AgF2 (Pbca): calculated and measured properties

Band gap. Calculations give 0.26 eV with GGA-PBE and 2.68 eV with HSE. In the lab it is 2.2 eV (alpha-AgF2, ceramic, spectroscopic ellipsometry).